Simulation summary

rhombohedral TiTa₂NbC₄ (R3m, #160) by rev-vdW-DF2 (remark: doubtful: it includes the strain energy of another functional's geometry) → formation energy -0.81 eV per atom
trigonal In₂AlP₃ (P3m1, #156) by HSE06@PBE → theoretical minimum direct band gap 1.875 eV
trigonal SiSe₂ (P3̄m1, #164) by LDA → formation energy -0.37 eV per atom [experimental value: SiSe2 (Ibam): formation enthalpy -180 kJ/mol, or -0.61 eV/atom (298 K, thermochemical tables)]
monoclinic ordered Sn₀.₅Si₀.₁₂₅Ge₀.₃₇₅ (Cm, #8), -1.5% biaxial strain in the (001) plane by GGA-PBEsol → largest Si–ligand distance in the first coordination shell 2.584 Å, strain perpendicular to the (001) plane 1.167 %
Pd2GeSi (P21), -1.5% biaxial strain in the (100) plane by GGA-PBE → DOS within ~0.2 eV of EF 0.312 states/eV per atom
HfZr2TiO8 (Cm), at 12 GPa by PW91 → hole conductivity effective mass (directional harmonic mean) 2.687 m₀
orthorhombic ordered Hf₀.₇₅Zr₀.₂₅O₂ (Amm2, #38), +1.6% biaxial strain in the (100) plane, other dimensions held by PET-OMAD-S+D3(BJ) (machine-learned potential) → energy difference ΔE with respect to the unstrained lattice 6.882 meV per atom, mean in-plane stress (negative in compression) 6.117 GPa
SnSSe, two-dimensional (2D) nanosheet by HSE06@PBE → theoretical E_gap 1.63 eV
rhombohedral Fe₂PBr (R3̄m, #166), at 3 GPa by GGA-PBE → atomic volume 14.9 Å3/atom
orthorhombic Pd₃Sn (Pmmn, #59) by GGA-PBEsol → atomic volume 15.7 Å3/atom [experimental value: Pd3Sn (Pm-3m): volume 15.61 Å³/atom (diffraction)]
monoclinic PbCd₅S₃Se₃ (Cm, #8), +2.25% shear strain between [100] and [010] by SevenNet-0+D3(BJ) (machine-learned potential) → energy difference ΔE with respect to the unstrained lattice 0.191 meV per atom, shear stress τ 0.108 GPa
orthorhombic CsNiHfF₇ (Cmcm, #63) by PBE+U → largest local magnetic moment (spin contribution) 1.860 μ_B
MgZnIn4O8 (F-43m) by HSE06@PBE → theoretical minimum direct band gap 3.195 eV
MgScYO4 (Aem2) by r²SCAN → atomic volume 11.8 Å3/atom
rhombohedral Y₂O₃ (R3̄c, #167) by PBE0@PBE → theoretical minimum direct band gap 7.005 eV [experimental value: Y2O3 (cubic, Ia-3): band gap 5.6 eV]
tetragonal ordered Ga₀.₅Al₀.₅N (P4/mmm, #123) by PET-OMAD-S (machine-learned potential) → atomic volume 8.9 Å3/atom
RbCsMg2F6 (P4/mmm) by r²SCAN → conduction-band effective mass 0.45 m₀
WS₂, two-dimensional (2D) nanosheet by GGA-PBE (remark: without LO-TO splitting) → maximum zone-center phonon frequency (no LO-TO splitting) 427 cm-1
RuO4 (C2/c), +0.8% uniaxial strain along [001] by LDA → theoretical minimum direct band gap 2.381 eV
hexagonal TaPbS₂ (P6₃/mmc, #194) by GGA-PBEsol → atomic volume 21.2 Å3/atom
CrSnTe3, sheet by RPBE → magnetic moment per atom 0.60 μ_B/atom
rhombohedral ordered Mg₀.₅Cd₀.₅Te (R3m, #160), -3% biaxial strain in the (0001) plane, other dimensions held by HSE06@PBE → theoretical minimum direct band gap 2.286 eV
orthorhombic FePI (Pmn2₁, #31), +2% uniaxial strain along [010] by revPBE (remark: doubtful: the gap is so narrow that the bands may be crossed or inverted) → theoretical E_gap 0.11 eV
hexagonal CaCdIn₁₀ (P6/mmm, #191) by GGA-PBE → formation energy 0.03 eV per atom